According to HSE06, GaAlAs2 in P3m1 has a calculated band gap of 1.60 eV. At the r²SCAN+D3(BJ)-ATM level, ZnCN2 in I-42d (-1.5% uniaxial strain along [110], other dimensions held) shows a mean electronic relative permittivity of 3.489 and a long-wavelength refractive index (mean over directions) of 1.868. According to HISS+SOC, Pb₅Se₄Te in R3̄m, No. 166 ((0001) biaxial strain, ε = +2%) (remark: doubtful: the gap is so narrow that the bands may be crossed or inverted) has a calculated band gap of 0.07 eV. According to r²SCAN, RbK₅P₂ in P3m1, No. 156 (remark: doubtful) has a hole mass (harmonic mean over directions) of 1.787 m_e. At the r²SCAN+D3(BJ)+SOC level, Ag3Ge in Pm-3m shows a volume of 16.9 Å³ per atom. According to HSE06, stannite-type Cu₂HgGeTe₄ has a calculated band gap of 0.36 eV. At the HISS+SOC level, Al₂In₂P₃Sb in Pmm2, No. 25 shows an energy of mixing from In4P3Sb and Al4P3Sb in the Pmm2 structure of 16.99 meV/atom. At the PBEsol level, MgLaPd₂ in P4/mmm, No. 123 (remark: without LO-TO splitting) shows a highest zone-center phonon frequency of 260 cm⁻¹. At the SevenNet-l3i5 (machine-learned potential) level, CaAu₂AgZn₂ in P3̄m1, No. 164 shows a formation energy of -0.41 eV per atom. At the HSE06 level, MgTa₂Se₆ in Imm2, No. 44 shows a volume of 25.0 Å³ per atom. At the r²SCAN level, YSc₂InN₄ in R3m, No. 160 shows a calculated smallest direct gap of 1.932 eV. At the MVS level, CsCl-type FeSi (+3% (001) biaxial strain, out-of-plane dimension fixed) (remark: doubtful) shows a density of states within about 0.2 eV of the Fermi level of 0.447 states/eV per atom and a mean Fermi velocity of 1.618 10⁵ m/s. At the HSE06 level, Ag₂NiAl₃ in P4/mmm, No. 123 shows a formation energy of -0.25 eV per atom. At the CHGNet 0.3.0 (machine-learned potential) level, VGa in Cmcm (-1.5% biaxial strain in the (001) plane) shows an energy relative to the unstrained cell of 3.067 meV/atom and a mean in-plane stress, positive in tension of -2.618 GPa. According to LDA, BaYSe₂F in P4/mmm, No. 123 ((001) biaxial strain, ε = -2%) has a calculated band gap of 1.35 eV. According to PET-OMat-S (machine-learned potential), Hf₂InN in R3m, No. 160 has a volume of 17.0 Å³ per atom. At the PBEsol level, CdAl₄P₄Te in R3m, No. 160 (remark: without LO-TO splitting) shows a highest zone-center phonon frequency of 442 cm⁻¹. According to M06-SX, Mg₂Zn₂STe₃ in Pm, No. 6 has a calculated band gap of 1.62 eV. At the r²SCAN level, Ta₂VCu in P4₂/mmc, No. 131 shows a volume of 15.6 Å³ per atom. According to PBEsol on HSE06 bands + SOC, ZnTe in F4̄3m, No. 216 (+4.5% shear deformation between [001] and [110]) has an electron mobility at 300 K (mean over directions) of 1230 cm²/(V s) and a hole mobility at 300 K (mean over directions) of 244.0 cm²/(V s). In the lab, unstrained ZnTe (zinc blende, F-43m) shows a hole mobility of 100 cm²/(V s) (approximate). In the lab, unstrained ZnTe (zincblende, F-43m) shows an electron mobility of 340 cm²/(V s) (300 K, intrinsic). According to HISS, CaGeO in P4/nmm, No. 129 (cell parameters taken from CaGeN) has a calculated band gap of 0.00 eV. According to r²SCAN, In₂AlAs₃ in C222₁, No. 20 has a lowest optical phonon at the zone centre (negative if imaginary) of 54.72 cm⁻¹, a mean lattice thermal conductivity at 300 K of 14.84 W/(m K) and a mean lattice thermal conductivity at 300 K with a single isotope of each element of 14.86 W/(m K). At the HSE06+D3(BJ) level, t-Se (+4.5% (0001) biaxial strain, out-of-plane dimension fixed) shows a calculated smallest direct gap of 2.048 eV. Measurements on unstrained Se (P3221) find a smallest direct gap of 1.95 eV (at an unstated temperature). At the LDA level, K2Mg2PBi in P4mm shows a formation energy of -0.61 eV per atom. According to r²SCAN, chalcopyrite CuInSe₂ (uniaxial strain ∥ [110]: -0.8%) has an energy relative to the unstrained cell of 0.315 meV/atom and a uniaxial stress, positive in tension of -0.520 GPa. According to r²SCAN, AuAgIn₂ in Pm, No. 6 has a lattice constant a of 3.589 Å, a lattice constant b of 4.389 Å, a lattice constant c of 5.633 Å, a density of 10.55 g/cm³, a mean distance to the nearest neighbour of 2.829 Å and a β of the conventional cell of 108.5 °. At the HSE06 level, TiPdZnIn in F4̄3m, No. 216 shows a volume of 16.4 Å³ per atom. According to rSCAN, YCuNiP2 in I-4m2 (on the lattice of CaCuNiP2) has a density of states within about 0.2 eV of the Fermi level of 0.420 states/eV per atom. At the HSE06 level, LaZnGa in P4/nmm shows a calculated band gap of 0.00 eV. At the r²SCAN+D3(BJ) level, K2AuLiS2 in C2/m shows a formation energy of -1.10 eV per atom. At the HSE06 level, LaCoAl5 in P4/mmm (at 4.5 GPa) shows a calculated band gap of 0.00 eV. According to r²SCAN+D3(BJ), HOF in P212121 (remark: doubtful: two programs disagree under rVV10) has a volume of 9.1 Å³ per atom.